compound, space group, system, measured, method, remark, result
Sn2Au3Pd3, Pmm2, -, -, PBE, -, ΔEf -0.19 eV atom⁻¹
L12 Al3Lu, -, -, "band gap 0 eV (a metal, no gap)", rev-vdW-DF2, -, calculated energy gap 0.00 eV
PbSiCl6, C2, "+2.4% uniaxial strain along [100], other dimensions held", -, HSE06@PBE, -, calculated energy gap 4.68 eV
zinc-blende AlAs, F-43m, +0.75% equibiaxial strain in (001), "unstrained AlAs (zinc blende, F-43m): highest zone-centre phonon 363 cm⁻¹ (Raman)", PBEsol, without LO-TO splitting, highest-frequency Γ mode without LO–TO splitting 351 cm⁻¹
2H-AlCuO2, -, -3.6% equibiaxial strain in (0001), "unstrained AlCuO2 (delafossite, R-3m): highest zone-centre phonon 767 cm⁻¹ (powder, Raman spectroscopy)", optB88-vdW, without LO-TO splitting, highest-frequency Γ mode without LO–TO splitting 875 cm⁻¹
HfLaNO2, Pmma, under 12 GPa, -, r2SCAN, -, electron effective mass 0.52 m_0
MoReO6, Pmm2, -, -, SevenNet-l3i5 (machine-learned potential), -, average volume per atom 13.9 A^3/atom
NbBa2ScO6, P4/mmm, +1.6% equibiaxial strain in (001), -, LDA, -, calculated energy gap 0.46 eV
ZrTi2Cr2N5, R3m, -, -, r2SCAN, doubtful: it includes the strain energy of another functional's geometry, ΔEf -1.46 eV atom⁻¹
PbTl2Se3, P-1, lattice parameters set to Tl2SnSe3 values, -, PBEsol, -, density of electronic states g(E) within roughly 0.4 eV on either side of the Fermi level 0.359 states/eV per atom
matlockite (PbFCl), P4/nmm, -1.5% equibiaxial strain in (001), -, CHGNet 0.3.0 (machine-learned potential), -, E_strain 1.243 meV per atom; mean in-plane stress σ∥ (positive = tensile) -0.573 GPa
CaCH2O3Cl, C2/m, -0.5% equibiaxial strain in (001), -, r2SCAN, -, E_strain 0.387 meV per atom; mean in-plane stress σ∥ (positive = tensile) -0.773 GPa
Ti2GeO3, P-6m2, -, -, PBEsol, -, average volume per atom 10.9 A^3/atom
Si2C3, R3m, under 9 GPa, -, Tersoff (force field), doubtful: it relaxed to a cell whose proportions differ from the given one's by over 8%, average volume per atom 9.9 A^3/atom
WSeS, P-6m2, -, -, SevenNet-l3i5 (machine-learned potential), doubtful: it includes the strain energy of another functional's geometry, ΔEf -0.66 eV atom⁻¹
W3Ti, Cmmm, -, -, PBEsol, -, average volume per atom 15.6 A^3/atom
NbAg3O4, C2/c, -, -, PBE, -, Nb-site bond length averaged over the 4 nearest neighbours 1.872 Å
Zr2PbBaO6, Pmm2, -, -, PBEsol, doubtful, orientationally averaged effective hole mass (harmonic average) 1.694 m_0
Cd2Zn6S7Se, P3m1, -, -, Stillinger-Weber (force field), -, bulk modulus K 82 GPa
Pb4SiC3, P3m1, at 6 GPa, -, PBE, -, density of electronic states g(E) within roughly 0.2 eV on either side of the Fermi level 0.296 states/eV per atom
LuOCl, P4/nmm, -, -, WC, -, calculated minimum vertical band gap 4.958 eV
ordered InSe0.75S0.25, P3m1, -, -, rev-vdW-DF2, -, average volume per atom 29.4 A^3/atom
Pb2Co3S2, R-3m, -, -, AM05, -, total magnetic moment per atom 0.11 μ_B/atom
ordered Ge0.125Si0.875, Amm2, -, -, r2SCAN, -, lowest q = 0 optical phonon frequency ν_opt (minus sign if imaginary) 91.91 cm⁻¹
CdS, P63mc, -, "CdS (zincblende, F-43m): band gap 2.4 eV (300 K, direct)", r2SCAN, -, calculated minimum vertical band gap 1.559 eV
ordered InP0.5As0.5, R3m, -, -, GFN1-xTB (tight binding), -, elastic stiffness constant C44 16.94 GPa; ν_VRH 0.353; Vickers hardness predicted by an empirical model 2.950 GPa; longitudinal sound velocity vl (polycrystalline) 4.105 km s⁻¹; polycrystalline transverse sound velocity 1.954 km s⁻¹; ΘD (elastic) 217.5 K
TiMg2SiO6, R3, -1.6% equibiaxial strain in (10-10), -, PBE, -, calculated minimum vertical band gap 3.449 eV
WHfLi2O6, R3, -, -, PBE, -, calculated energy gap 3.07 eV
NbTa2PC2, Pm, -, -, vdW-DF-cx, -, density of electronic states g(E) within roughly 0.2 eV on either side of the Fermi level 0.578 states/eV per atom
Ti3ZrSr4O12, Pmmm, -, -, rigid-ion Morse (force field), -, average volume per atom 12.7 A^3/atom
WZrO5, Pmm2, under 20 GPa, -, HSE06@PBE, -, calculated minimum vertical band gap 2.347 eV
Sn3AlBa4, Pmm2, -, -, PET-MAD-S 1.6 (machine-learned potential), without LO-TO splitting, highest-frequency Γ mode without LO–TO splitting 198 cm⁻¹